Calculated properties

MgSnO2 (space group Pmc21), with the lattice vectors of MgZnO2
functional: PBEsol
density of electronic states g(E) within roughly 0.2 eV on either side of the Fermi level: 0.023 states/eV per atom

Ir
functional: PBEsol
density of electronic states g(E) within roughly 0.2 eV on either side of the Fermi level: 0.917 states/eV per atom
mean Fermi speed: 7.899 10⁵ m/s
G_VRH: 243.9 GPa
Young's modulus (Voigt–Reuss–Hill average): 604.2 GPa
c11: 643.3 GPa
c12: 256.1 GPa
expt.: shear modulus = 210 GPa (fcc, 298 K, annealed), Young's modulus = 524 GPa (fcc), C11 = 600 GPa (fcc, 298 K, adiabatic), C12 = 242 GPa (single crystal, 300 K)

Cu3FeSi4 (space group R3), at 7.5 GPa
functional: PBE
density of electronic states g(E) within roughly 0.2 eV on either side of the Fermi level: 0.413 states/eV per atom

Mo2Ti2Si3Ge (space group Pm), ε_biax = +1% in the (001) plane
functional: PBEsol
density of electronic states g(E) within roughly 0.2 eV on either side of the Fermi level: 0.530 states/eV per atom
strain energy per atom: 1.589 meV/atom
mean in-plane normal stress in the tension-positive convention: 1.619 GPa

FePd (space group R-3m)
functional: PBE
density of electronic states g(E) within roughly 0.2 eV on either side of the Fermi level: 0.909 states/eV per atom
mean Fermi speed: 3.709 10⁵ m/s
spin polarisation near the Fermi level: -68.99 %
maximum atom-resolved spin moment: 2.950 μB
expt.: FePd (CuAuI type, P4/mmm): ordered moment = 2.85 μB (for Fe)

CuCo2Ni (space group P4/mmm)
functional: optB88-vdW
density of electronic states g(E) within roughly 0.2 eV on either side of the Fermi level: 1.363 states/eV per atom
mean Fermi speed: 2.376 10⁵ m/s
spin polarisation near the Fermi level: -76.13 %
maximum atom-resolved spin moment: 1.669 μB

LiHg3 (space group P63/mmc), ε_biax = +3.6% in the (0001) plane
functional: WC
density of electronic states g(E) within roughly 0.2 eV on either side of the Fermi level: 0.277 states/eV per atom

PtNi3 (space group Pmmm)
functional: SCAN
density of electronic states g(E) within roughly 0.2 eV on either side of the Fermi level: 1.171 states/eV per atom
mean Fermi speed: 2.790 10⁵ m/s
spin polarisation near the Fermi level: -71.94 %
maximum atom-resolved spin moment: 0.891 μB

ZrMoN2 (space group P-3m1), -1% [0001] uniaxial strain
functional: PBE
density of electronic states g(E) within roughly 0.2 eV on either side of the Fermi level: 0.331 states/eV per atom

La2RuAlO6 (space group I4/m), ε_biax = +0.75% in the (001) plane
functional: PBE
density of electronic states g(E) within roughly 0.2 eV on either side of the Fermi level: 0.419 states/eV per atom
spin polarisation near the Fermi level: -89.17 %
maximum atom-resolved spin moment: 0.753 μB

TiWNiCu (space group P4mm)
functional: PBEsol
density of electronic states g(E) within roughly 0.2 eV on either side of the Fermi level: 0.735 states/eV per atom
mean Fermi speed: 2.598 10⁵ m/s

TaSiC2 (space group P3m1)
functional: LDA
density of electronic states g(E) within roughly 0.2 eV on either side of the Fermi level: 0.297 states/eV per atom

SnPtSe4 (space group P-3m1)
functional: WC
density of electronic states g(E) within roughly 0.2 eV on either side of the Fermi level: 0.158 states/eV per atom

SiGa (space group I-4m2)
functional: PBE
density of electronic states g(E) within roughly 0.2 eV on either side of the Fermi level: 0.450 states/eV per atom
mean Fermi speed: 11.30 10⁵ m/s

ZrNiSi2 (space group P4/mmm)
functional: r²SCAN
density of electronic states g(E) within roughly 0.2 eV on either side of the Fermi level: 0.444 states/eV per atom
mean Fermi speed: 5.078 10⁵ m/s

Au5Sb (space group R32), ε_biax = +1.6% in the (0001) plane
functional: WC
remark: doubtful
density of electronic states g(E) within roughly 0.2 eV on either side of the Fermi level: 0.245 states/eV per atom

Zr2Si (space group I4/mcm), +4.5% biaxial strain in the (001) plane
functional: PW91
density of electronic states g(E) within roughly 0.2 eV on either side of the Fermi level: 0.462 states/eV per atom

MnFeNi2 (space group C2/m), -1% [100] uniaxial strain
functional: AM05
remark: not the ground state
density of electronic states g(E) within roughly 0.2 eV on either side of the Fermi level: 1.587 states/eV per atom
mean Fermi speed: 2.102 10⁵ m/s
spin polarisation near the Fermi level: 8.62 %
maximum atom-resolved spin moment: 2.143 μB

PtIn2 (space group Fm-3m)
functional: revPBE
density of electronic states g(E) within roughly 0.2 eV on either side of the Fermi level: 0.400 states/eV per atom
mean Fermi speed: 10.90 10⁵ m/s

Be2SeSO2 (space group R3m)
functional: AM05
density of electronic states g(E) within roughly 0.2 eV on either side of the Fermi level: 0.175 states/eV per atom

TiNiSi4 (space group R-3m)
functional: PBEsol
density of electronic states g(E) within roughly 0.2 eV on either side of the Fermi level: 0.344 states/eV per atom

MnFePtNi (space group Pmmm), +1.6% biaxial strain in the (010) plane
functional: PBE
density of electronic states g(E) within roughly 0.2 eV on either side of the Fermi level: 1.065 states/eV per atom
mean Fermi speed: 2.951 10⁵ m/s
spin polarisation near the Fermi level: -42.12 %
maximum atom-resolved spin moment: 3.228 μB
strain energy per atom: 3.444 meV/atom
mean in-plane normal stress in the tension-positive convention: 2.628 GPa

LaFeSi (space group P4/nmm), -3% [001] uniaxial strain
functional: PBEsol
density of electronic states g(E) within roughly 0.2 eV on either side of the Fermi level: 0.860 states/eV per atom
strain energy per atom: 3.592 meV/atom
uniaxial stress (+ tensile, − compressive): -2.120 GPa

CoMnP (space group P-62m)
functional: LDA
density of electronic states g(E) within roughly 0.2 eV on either side of the Fermi level: 0.804 states/eV per atom
spin polarisation near the Fermi level: -4.66 %
maximum atom-resolved spin moment: 2.312 μB